monoclinic ordered Hf₀.₅Ti₀.₅Se₂ (P2/m), Sb_Ti defect, 1 out of 4; r²SCAN; density of electronic states g(E) within roughly 0.4 eV on either side of the Fermi level: 0.233 states/eV per atom
orthorhombic CsNa₂H₃ (Immm); BLYP+SOC; conduction-band effective mass: 0.54 m_0
tetragonal Pd₃Ni (P4/mmm), V_Ni⁰ defect, cell size N_atoms = 32; r²SCAN; density of electronic states g(E) within roughly 0.4 eV on either side of the Fermi level: 1.011 states/eV per atom; DOS spin polarization near EF: -47.40 %; total magnetic moment per cell: 14.17 Bohr magnetons; largest single-site spin moment (m_max): 1.130 Bohr magnetons
BaYAgTe3 (Cmcm); HLE17; theoretical maximum bandgap in the neighbourhood of the Fermi energy: 1.400 eV; theoretical highest occupied to lowest unoccupied eigenvalue gap: 1.400 eV
trigonal CoPt (P3̄m1); BEEF-vdW; density of electronic states g(E) within roughly 0.2 eV on either side of the Fermi level: 0.721 states/eV per atom; avg. Fermi velocity vF: 4.857 10⁵ m/s; DOS spin polarization near EF: -48.20 %; largest single-site spin moment (m_max): 1.856 Bohr magnetons [measured: CoPt (P4/mmm): ordered moment 1.7 μB (for Co, on a powder)]
tetragonal MoPd₆Zn (P4/mmm), W_Mo defect, 1 out of 4; r²SCAN; ΔE_sub: -0.02 eV
tetragonal NbIr (P4/mmm), Ag_Ir defect, 1 out of 16; r²SCAN; cell parameter a: 2.862 Å; unit-cell parameter c: 3.888 Å; mean dopant–neighbour distance over the 12 closest atoms: 2.877 Å; volume change per atom: 0.560 %
ScNbO4 (C2/m), (100) surface, 12.3 Å film; HSE; theoretical smallest valence-to-conduction band gap at the same k-point: 5.011 eV [measured: ScNbO4 (P2/c): optical gap 4.8 eV (from a fit with excitons, not a Tauc plot, at room temperature, by diffuse reflectance, on a powder)]
monoclinic Ga₂BP₃ (Cm), In_B defect, 1 out of 6; BEEF-vdW; theoretical maximum bandgap in the neighbourhood of the Fermi energy: 1.204 eV; theoretical highest occupied to lowest unoccupied eigenvalue gap: 1.204 eV
trigonal In₅Ga₃Te₄Se₄ (P3m1); HSE06+D3(BJ); theoretical maximum bandgap in the neighbourhood of the Fermi energy: 0.650 eV; theoretical highest occupied to lowest unoccupied eigenvalue gap: 0.650 eV
cubic Ru₃Ge₇ (Im3̄m), V_Ru⁰ defect, cell size N_atoms = 40; HSE; density of electronic states g(E) within roughly 0.4 eV on either side of the Fermi level: 0.247 states/eV per atom
monoclinic barium acetylide(010) surface (C2/c), 4.7 Å thick film; HSE; mean distance to the closest neighbouring atom: 1.755 Å; film thickness measured between the outermost atomic centers: 2.742 Å; closest atom–atom distance: 1.252 Å